Calculated properties

- Zn2AsBr(11-20) surface (R3m), 10.1 Å slab: r2SCAN+rVV10 ionization potential 5.21 eV
- Cd5S4Se(11-20) surface (R3m), 8.3 Å slab: DFT (PBEsol) ionization potential 5.93 eV
- W2SSe3 (Pmn2_1), 2D form, 3 layers thick: DFT (PBE) (remark: doubtful) ionization potential 5.29 eV
- ZrSSe (P3m1), sheet, 3 layers: PBE+D3(BJ) ionization potential 5.72 eV
- SiC (carborundum) (P-6m2), 2D form, layer number N = 1: HSE06 hybrid DFT ionization potential 5.48 eV; vs observed: SiC (phase not stated): ionisation energy = 6.5 eV (approximate value)
- InTe (indium(II) telluride) (I4/mcm), (101)-oriented surface, 8.1 Å slab: DFT (PBE) ionization potential 4.21 eV
- Cd2ZnS3(11-20) surface (P3m1), 4.1 Å slab: HSE06+D3(BJ) ionization potential 6.71 eV
- Ga3AlP3As(010) surface (Cm), 3.9 Å slab: DFT-LDA ionization potential 5.83 eV
- AgAlS2 (P3m1), (11-20) surface, 15.7 Å film: r2SCAN meta-GGA ionization potential 6.00 eV
- CdZnCl4 (C2/m), 2D form, 2 layers thick: PBE+D3(BJ) ionization potential 7.82 eV
- SnGe3(11-20) surface (R3m), 6.4 Å layer with hydrogen surface passivation: DFT (PBEsol) ionization potential 4.61 eV
- Bi2Se3 (Pnma), (100) surface, 5.8 Å film: WC ionization potential 5.45 eV
- zinc-blende ZnSe (F-43m), (110) surface, 12.2 Å film: LDA+U ionization potential 6.06 eV; vs observed: ionisation energy = 6.82 eV ((110) face, photothreshold)
- SnGeS4 (P2/m), 2D form, 2 layers thick: r2SCAN+D3(BJ) ionization potential 6.76 eV
- BAs (boron monoarsenide) (P6_3/mmc), 2D form, 4 layers thick: HSE06 hybrid DFT ionization potential 5.25 eV
- Zn2SSe(11-20) surface (P3m1), 7.9 Å slab: HSE06@PBE ionization potential 6.74 eV
- Sb4S3Te3, neutral vacant Te site (site 2 of 3) in a sheet, 20-atom supercell: DFT (PBE) (remark: doubtful) ionization potential 4.62 eV
- Al4P3As(010) surface (Cm), 9.8 Å slab: PBE+D3(BJ) ionization potential 5.61 eV
- MgCdZnO3(11-20) surface (P3m1), 4.7 Å slab: DFT (PBE) ionization potential 5.37 eV
- CuPt-ordered InGaSb2(11-20) surface, 9.1 Å slab: SCAN ionization potential 4.69 eV
- wurtzite aluminum monophosphide(10-10) surface (P6_3mc), 13.4 Å slab: DFT (PBEsol) ionization potential 5.69 eV
- α-PbO2-type SnO2 (Pbcn), (001) surface, 7.9 Å film: DFT (PBE) ionization potential 7.07 eV; vs observed: SnO2 (P42/mnm): ionisation energy = 7.9 eV (valence band maximum relative to vacuum)
- Te2As2S(010) surface (C2/m), 3.9 Å slab: DFT (PBE) ionization potential 5.16 eV
- SnSiO4(100) surface (C2), 10.0 Å slab: DFT (PBE) ionization potential 6.92 eV
- Al4PBi2Sb(11-20) surface (P3m1), 8.7 Å slab: DFT (PBE) ionization potential 4.71 eV
- Al2AsSb(11-20) surface (R3m), 8.4 Å slab: r2SCAN meta-GGA ionization potential 5.32 eV
- B4N3P(010) surface (Cm), 4.1 Å slab: DFT (PBE) ionization potential 5.84 eV
- InN (indium mononitride), (110) slab, ca. 11 Å thick, outermost indium exchanged for scandium: DFT (PBE) ionization potential 3.47 eV
- SnS (stannous sulfide) (Pnma), (010)-oriented surface, 6.0 Å slab: DFT (PBE) ionization potential 5.02 eV; vs observed: SnS (Pnma): ionisation energy = 4.71 eV (single crystal, 300 K, XPS)
- baddeleyite-type TiO2 (P21/c), (001) surface, 4.9 Å film: DFT (PBE) ionization potential 7.45 eV; vs observed: TiO2 (P42/mnm): ionisation energy = 7.36 eV (single crystal, (001) face, photoelectron spectroscopy)
- Mg2Cd2I5Cl3, 2D form: DFT (PBEsol) ionization potential 6.10 eV
- B2CSe (R3m), 2D form, 2 layers thick: HSE06@PBE (remark: doubtful) ionization potential 4.50 eV